First-principles data

Measurements on NbRhSn (F-43m) find a volume of 19.21 Å³/atom (diffraction).
Task: estimate the DFT-r2SCAN result for NbRhSn half-Heusler.
Answer: atomic volume 20 Å3/atom

Task: estimate the r2SCAN+U result for RbCoVO<sub>4</sub> (P6<sub>3</sub>).
Answer: magnetic moment 0.0 μB/atom

Task: estimate the r2SCANh result for RbNaMoO<sub>4</sub> (Cc).
Answer: calculated band gap E<sub>g</sub> 6.1 eV

Task: estimate the DFT-r2SCAN result for LaCo<sub>2</sub> (I4<sub>1</sub>/amd).
Answer: magnetic moment 0.8 μB/atom

Task: estimate the DFT-PBE result for BaY3O5 (Cmcm).
Answer: magnetic moment 0.0 μB/atom

Q: What does DFT-PBE give for RbNbMo<sub>2</sub>Te<sub>3</sub> (P2<sub>1</sub>/m)?
A: The magnetic moment is 0.0 μB/atom.

Q: What does DFT-r2SCAN give for matlockite-type BaBrF?
A: The formation energy per atom is -3.4 eV atom⁻¹.

Task: estimate the r2SCAN+rVV10 result for BeGaReO6 (P21).
Answer: rigidity modulus 24 GPa and Young's modulus (Y) 60 GPa

Task: estimate the DFT-PBE result for Ti<sub>3</sub>HgN (Pm-3m).
Answer: formation energy per atom -0.9 eV atom⁻¹

Task: estimate the DFT-r2SCAN result for Na<sub>3</sub>ScBr<sub>6</sub> (P-31c).
Answer: magnetic moment 0.0 μB/atom

Task: estimate the r2SCANh result for KUS2 (R-3m).
Answer: atomic volume 28 Å3/atom

Q: What does DFT-r2SCAN give for Zr<sub>6</sub>FeSb (P4<sub>2</sub>/mnm)?
A: The magnetic moment is 0.0 μB/atom.

Q: What does DFT-r2SCAN give for MgZr<sub>2</sub>Ru<sub>4</sub>In (P4/mmm)?
A: The magnetic moment is 0.0 μB/atom.

Task: estimate the r2SCAN+rVV10 result for K<sub>5</sub>I<sub>4</sub>Br (Immm).
Answer: calculated band gap E<sub>g</sub> 4.5 eV

Task: estimate the DFT-r2SCAN result for EuSiB2O6 (P1) (remark: the magnetic order is undecided).
Answer: maximum local magnetic moment 6.80 μ_B, μ<sub>0M</sub> 0.80 T and min(E<sub>non</sub>-FM) − E<sub>FM</sub> 0.0 meV per magnetic atom

Q: What does DFT-r2SCAN give for NiOsCu<sub>2</sub>Al<sub>6</sub> (P3m1)?
A: The crystal density is 6.07 g/cm³, the energy above the lowest-energy combination of other phases is 50 meV/atom, the cohesive energy (E<sub>coh</sub>) is 4.63 eV atom⁻¹ and the D(E<sub>F</sub>) is 0.26 per eV per atom.

Task: estimate the DFT-r2SCAN result for TlAlTe<sub>2</sub> (I-4m2).
Answer: magnetic moment 0.0 μB/atom

Task: estimate the DFT-PBEsol result for Ba<sub>2</sub>CoNbO<sub>6</sub> (Fm-3m).
Answer: crystal density 7.08 g/cm³

Task: estimate the DFT-r2SCAN result for Ni3Sn (P63/mmc).
Answer: compression modulus 187 GPa

Task: estimate the r2SCAN+U result for BeCoSiO<sub>4</sub> (I2<sub>1</sub>2<sub>1</sub>2<sub>1</sub>).
Answer: crystal density 3.98 g/cm³

Q: What does DFT-r2SCAN give for Hf2Co3Si (P63/mmc)?
A: The atomic volume is 13 Å3/atom.

Q: What does DFT-r2SCAN give for LiNi<sub>2</sub>N (P4/mmm) (remark: the magnetic order is undecided)?
A: The maximum local magnetic moment is 0.57 μ_B, the μ<sub>0M</sub> is 0.29 T, the magnitude of the spin polarization at the Fermi level is 36 % and the min(E<sub>non</sub>-FM) − E<sub>FM</sub> is 1 meV per magnetic atom.

Task: estimate the DFT-r2SCAN result for BaAu<sub>2</sub>O<sub>4</sub> (I4<sub>1</sub>/a).
Answer: crystal density 9.19 g/cm³, energy above the lowest-energy combination of other phases -227 meV/atom and cohesive energy (E<sub>coh</sub>) 4.11 eV atom⁻¹

Q: What does DFT-r2SCAN give for Tl<sub>3</sub>Al<sub>2</sub>F<sub>9</sub> (P-3m1)?
A: The formation energy per atom is -3.0 eV atom⁻¹.